DFT results

FePb (space group P6/mmm)
functional: DFT (PBEsol)
net spin moment: 1.1 μB/atom

InAlS3 (space group Pm-3m, no. 221)
functional: SevenNet-0 (machine-learned potential)
formation energy per atom: -0.3 eV/atom

In3Ga2P2Sb3 (space group C2, no. 5)
functional: PET-MAD-S 1.6 (machine-learned potential)
Debye temperature (elastic): 250.5 K

Sr2Mg2SiGe (space group P21/m)
functional: HSE06 hybrid DFT
remark: doubtful: it includes the strain energy of another functional's geometry
formation energy per atom: -0.5 eV/atom

Li3YAs2 (space group P-3m1, no. 164)
functional: HSE06 hybrid DFT
theoretical bandgap: 0.6 eV

Mg2La2Sb2N (space group I4/mmm, no. 139)
functional: r2SCAN meta-GGA
density of states N(E) averaged over approximately EF ± 0.2 eV: 0.323 states/eV per atom
Hill shear modulus: 40.92 GPa
isotropic Young's modulus in the Voigt–Reuss–Hill (VRH) scheme: 101.1 GPa
elastic stiffness c11: 111.6 GPa
elastic stiffness c12: 58.94 GPa
elastic stiffness c13: 24.56 GPa

Co2Mn3 (space group C2/m)
functional: PBEsol+SOC
remark: not the ground state
net spin moment: 0.0 μB/atom

Cs3Rb2CuSbAs (space group R3m, no. 160)
functional: r2SCAN meta-GGA
theoretical direct band gap: 1.618 eV

Au4Cu3Zn (space group I4/mmm, no. 139)
functional: MACE-MPA-0 (machine-learned potential)
bulk modulus: 126 GPa

Mg2HgO3 (space group P2/m, no. 10), constrained to the Mg2CdO3 lattice
functional: r2SCAN meta-GGA
median energy of optical transitions: 6.434 eV

CdSnAsSb (space group Cc)
functional: r2SCAN meta-GGA
cell parameter a: 8.999 angstrom
b: 8.999 angstrom
length of lattice vector c: 7.639 angstrom
theoretical density: 5.629 g/cm3
mean nearest-neighbour distance: 2.692 angstrom
β (conventional cell): 125.3 °

CO2 (space group C2/m, no. 12)
functional: HSE06 hybrid DFT
theoretical density: 2.424 g/cm3
mean nearest-neighbour distance: 1.369 angstrom
cell parameter a: 8.700 angstrom
b: 11.91 angstrom
length of lattice vector c: 7.229 angstrom
β (conventional cell): 105.0 °
expt.: CO2 (cubic, Pa-3): density 1.56 g/cm³ (194 K)

CaAgSb (space group P-6m2, no. 187)
functional: vdW-DF3-opt2
density of states N(E) averaged over approximately EF ± 0.2 eV: 0.217 states/eV per atom

SbN9 (space group R-3, no. 148), at 0.5 GPa
functional: HSE12s
theoretical direct band gap: 3.822 eV
median energy of optical transitions: 6.796 eV

In2NbSbO8 (space group P2, no. 3)
functional: DFT-LDA
CBM effective mass: 0.38 m0

Ca2OF2 (space group P-3m1, no. 164)
functional: DFT-LDA
theoretical direct band gap: 5.344 eV

Mg7MnO8 (space group P4/mmm), +0.5% uniaxial strain along [110]
functional: r2SCAN meta-GGA
onset energy of strong light absorption (abs. coeff. 10/μm): 5.672 eV
R(589 nm): 7.882 %
589 nm refractive index: 1.781
optical extinction coefficient at a wavelength of 589 nm: 0.000
193 nm refractive index: 2.067
optical extinction coefficient at a wavelength of 193 nm: 0.298

Ag2FeCuP2O8 (space group P-4, no. 81)
functional: DFT-LDA
largest atomic spin magnetic moment: 3.729 μB

Cd2HgZnS4 (space group Pm, no. 6), (001) plane strained biaxially by -3%
functional: DFT-LDA
mean atomic volume: 22 Å³/atom

ZrRuSi (space group P-62m, no. 189), +1.5% [11-20] uniaxial strain
functional: MACE-MPA-0 (machine-learned potential)
mean atomic volume: 16 Å³/atom
expt.: unstrained ZrRuSi (P-62m): volume 15.78 Å³/atom (diffraction)

Cs5AgAs2 (space group R-3m)
functional: r2SCAN meta-GGA
remark: without LO-TO splitting
highest-frequency Γ mode without LO–TO splitting: 201 cm^-1

CoPtCu5 (space group R3m, no. 160)
functional: PBEsol+DMFT
largest lasting magnetic moment of any d shell in the paramagnetic regime: 1.251 μB
instantaneous d-shell moment (maximum over sites): 1.781 μB
mass enhancement factor: 2.955

MgCdSc3Ag (space group I4/mmm, no. 139), (110) plane strained biaxially by +2%
functional: DFT (PBEsol)
density of states N(E) averaged over approximately EF ± 0.4 eV: 1.037 states/eV per atom
strain energy Es: 5.103 meV atom⁻¹
mean in-plane stress σ∥ (positive = tensile): 1.826 GPa

C7H5Br2NO2 (space group P-1, no. 2), +2% [010] uniaxial strain
functional: r²SCAN+rVV10
remark: doubtful
CBM effective mass: 5.77 m0

Ta4N3 (space group I4/mmm, no. 139)
functional: BLYP
remark: doubtful: it includes the strain energy of another functional's geometry
formation energy per atom: -1.0 eV/atom

Ba2OsCoO6 (space group Fm-3m, no. 225)
functional: r2SCAN meta-GGA
remark: not the ground state; doubtful: the cell isn't fully relaxed
density of states N(E) averaged over approximately EF ± 0.2 eV: 0.930 states/eV per atom
spin polarization P close to the Fermi level: 9.52 %
largest atomic spin magnetic moment: 2.742 μB

YLuCd2P2O2 (space group P2/m, no. 10), constrained to the YLuZn2P2O2 lattice
functional: DFT (PBEsol)
median energy of optical transitions: 4.615 eV

PbTiGe2O7 (space group C2), on the lattice of CaTiGe2O7
functional: BEEF-vdW
theoretical direct band gap: 2.328 eV

BaAg2GeSe3S (space group Cm, no. 8), (010) biaxial strain, ε∥ = +1.5%, ε⊥ = 0
functional: optB88-vdW
remark: doubtful: the gap is so narrow that the bands may be crossed or inverted
theoretical direct band gap: 0.872 eV

Mg2SnSiAs4 (space group I-4, no. 82)
functional: DFT (PBEsol)
onset energy of strong light absorption (abs. coeff. 10/μm): 1.801 eV
R(589 nm): 43.14 %
589 nm refractive index: 4.330
optical extinction coefficient at a wavelength of 589 nm: 1.432
193 nm refractive index: 1.211
optical extinction coefficient at a wavelength of 193 nm: 2.432

Rb2AgCoCl6 (space group P-3m1, no. 164)
functional: WC
remark: doubtful: it includes the strain energy of another functional's geometry
formation energy per atom: -1.2 eV/atom

C4H5F3O3 (space group P-1, no. 2), at 4.5 GPa
functional: r²SCAN+D4
mean atomic volume: 8 Å³/atom
expt.: C4H5F3O3 (P-1) at ambient pressure: volume 9.98 Å³/atom (100 K, diffraction)